{"formula": "CHf2N", "sg": "P4/nmm", "case": "(100) face, film 6.4 angstroms in thickness", "xc": "DFT-HSE06", "work function [eV]": 3.10}
{"formula": "B4CrTa", "sg": "P6/mmm", "case": "(11-20) face, film 7.6 angstroms in thickness", "xc": "DFT-r2SCAN", "net moment [μB per atom]": 0.24}
{"formula": "rhombohedral scandium(III) fluoride", "sg": "R-3c", "case": "neutral H interstitial, Sc-rich environment, 32 atoms per supercell", "xc": "r2SCAN-L", "remark": "doubtful: it includes the strain energy of another functional's geometry", "defect formation energy [eV]": 2.23}
{"formula": "KIO2F2", "sg": "Pca21", "case": "Zr substituting for I, 1 in 4", "xc": "r2SCAN+D3(BJ)-ATM", "net spin moment of the cell [μB]": 1, "largest spin moment on one atom [μB]": 0.293}
{"formula": "Ni4Ti", "sg": "I4/m", "xc": "DFT-HSE06", "calculated band gap [eV]": 0.00}
{"formula": "AlCoMn2", "sg": "F-43m", "case": "Cd dopant on an Al site, substituted fraction x = 1/8", "xc": "BEEF-vdW", "remark": "doubtful: it includes the strain energy of another functional's geometry", "substitution energy [eV]": 1.83}
{"formula": "HfPt2S2Se4", "sg": "C2/m", "case": "sheet, 2 layers", "xc": "GLLB-SC", "remark": "doubtful: the cells may differ in a second way, such as a distortion that only some of them made, so their differences needn't come from the stated change", "calculated band gap [eV]": 1.50}
{"formula": "Ca3Ni2Ga3", "sg": "P21/m", "xc": "DFT-r2SCAN", "lattice constant a [Å]": 4.091, "lattice constant b [Å]": 14.97, "lattice constant c [Å]": 5.770}
{"formula": "Al3Cu2", "sg": "P-3m1", "case": "Be dopant on a Cu site, substituted fraction x = 1/12", "xc": "BEEF-vdW", "remark": "doubtful: it includes the strain energy of another functional's geometry", "substitution energy [eV]": 0.98}
{"formula": "Y2ZnGa3", "sg": "P3m1", "case": "neutral Y vacancy (site 1 of 2), 24-atom cell", "xc": "DFT-r2SCAN", "density of states within about 0.4 eV of the Fermi level [states/eV per atom]": 0.314}
{"formula": "Al4W", "sg": "Cm", "case": "Mo dopant on a W site (10-fold site), substituted fraction x = 1/6", "xc": "GAM", "remark": "doubtful: it includes the strain energy of another functional's geometry", "substitution energy [eV]": -0.73}
{"formula": "Ag2BiPSr2", "sg": "P3m1", "xc": "PET-OMAD-S (machine-learned potential)", "volume [Å³ per atom]": 25.9}
{"formula": "AgCd2GaO4", "sg": "I-42m", "xc": "DFT-PBEsol", "energy of formation [eV per atom]": -1.10}
{"formula": "LiNbO3-type zinc metagermanate", "sg": "R3c", "case": "Re dopant on a Ge site, substituted fraction x = 1/8", "xc": "HISS", "remark": "doubtful", "calculated widest gap near the Fermi level [eV]": 3.352}
{"formula": "AlY", "case": "(001) slab, ca. 11 Å thick", "xc": "DFT-r2SCAN", "density of states within about 0.2 eV of the Fermi level [states/eV per atom]": 0.758}
{"formula": "Ca2GeS4", "sg": "Fddd", "case": "(001) face, film 7.5 angstroms in thickness", "xc": "DFT-HSE06", "electron affinity [eV]": 3.42}
{"formula": "Mn2Pd3", "sg": "I4/mmm", "xc": "MACE-MPA-0 (machine-learned potential)", "remark": "not the ground state", "energy of formation [eV per atom]": -0.24}
{"formula": "AgCF3O3S", "sg": "R-3", "xc": "HSE06+D3(BJ)", "calculated smallest direct gap [eV]": 5.438}
{"formula": "B6Ni12Sr", "sg": "R-3m", "xc": "DFT-r2SCAN", "lattice constant a [Å]": 9.517, "lattice constant c [Å]": 7.368, "experiment": "a = 9.59, c = 7.455 Å (diffraction)"}
{"formula": "AgCdCuSiTe4", "sg": "I-4", "case": "Bi dopant on a Si site, substituted fraction x = 1/5", "xc": "PBEsol+D3", "remark": "doubtful", "net spin moment of the cell [μB]": 0.104, "largest spin moment on one atom [μB]": 0.007}
{"formula": "BaCaPb", "sg": "P4/nmm", "case": "(101) face, film 4.4 angstroms in thickness", "xc": "DFT-r2SCAN", "electron affinity [eV]": 2.06}
{"formula": "CuPdZn2", "sg": "P4/mmm", "case": "neutral Cu-on-Zn antisite, vs. pure elements, 32 atoms/cell", "xc": "DFT-HSE06", "remark": "doubtful: it includes the strain energy of another functional's geometry", "defect formation energy [eV]": 0.26}
{"formula": "V3Mo3Al", "sg": "P-1", "xc": "DFT-r2SCAN", "energy of formation [eV per atom]": -0.15}
{"formula": "Pd5Zn4Al", "sg": "P4/mmm", "case": "(101) surface, 9.0 Å film", "xc": "r2SCAN+SOC", "density of states within about 0.2 eV of the Fermi level [states/eV per atom]": 0.406}
{"formula": "chromium gallium carbide", "sg": "R-3m", "case": "(11-20) face, film 4.3 angstroms in thickness", "xc": "HSE12", "remark": "doubtful", "work function [eV]": 4.41}
{"formula": "ordered Na0.75Li0.25BC", "sg": "P-6m2", "xc": "DFT-r2SCAN", "density [g/cm³]": 2.541, "mean distance to the nearest neighbour [Å]": 1.934, "lattice constant a [Å]": 5.585, "lattice constant c [Å]": 4.045, "mean distance from Na to its 18 nearest neighbours [Å]": 2.656, "mean distance from Li to its 18 nearest neighbours [Å]": 2.653}
{"formula": "LiNbO3-type nickel titanium trioxide", "case": "F dopant on an O site, substituted fraction x = 1/24", "xc": "r2SCAN+rVV10", "remark": "not the ground state; doubtful: it includes the strain energy of another functional's geometry", "substitution energy [eV]": 0.37}
{"formula": "SbSc5Si2", "sg": "Fmmm", "case": "neutral Si-on-Sb antisite, vs. pure elements, 32 atoms/cell", "xc": "DFT-HSE06", "remark": "doubtful: it includes the strain energy of another functional's geometry", "defect formation energy [eV]": 0.69}
{"formula": "cinnabar-type mercury monoxide", "case": "Ni dopant on a Hg site, substituted fraction x = 1/12", "xc": "DFT-HSE06", "calculated widest gap near the Fermi level [eV]": 1.762, "calculated gap between filled and empty levels [eV]": 1.762, "net spin moment of the cell [μB]": 2, "largest spin moment on one atom [μB]": 1.701, "experiment": "undoped HgO (Pnma): band gap 2.19 eV (powder, photoconductivity)"}
{"formula": "As2S2Se2Sr", "sg": "P1", "xc": "DFT-r2SCAN", "elastic Debye temperature [K]": 165.2}
{"formula": "Ge4NiRu", "sg": "Fmmm", "case": "neutral Ge vacancy defect, vs. pure elements, 24 atoms/cell", "xc": "DFT-r2SCAN", "defect formation energy [eV]": 1.01}
{"formula": "In2Ga2AlSb5", "sg": "I-4m2", "case": "(100) surface, 8.9 Å film", "xc": "DFT-r2SCAN", "surface energy [J/m²]": 0.50}